First-principles data

Task: estimate the r²SCAN result for Cu2TiSn (P63/mmc).
Answer: mean atomic volume 15.6 Å3/atom

Task: estimate the GGA-PBE result for Nb5Si3 (I4/mcm, tetragonal).
Answer: mean atomic volume 16.2 Å3/atom
When it is measured, the volume is 15.91 Å³/atom (diffraction).

Task: estimate the r²SCAN result for CsAc2Te3 (P-3m1, trigonal).
Answer: mean atomic volume 43.3 Å3/atom

Q: What does r²SCAN give for NdNiGa2 (Cmmm, orthorhombic)?
A: The mean atomic volume is 18.9 Å3/atom.
When it is measured, the volume is 19.02 Å³/atom (diffraction).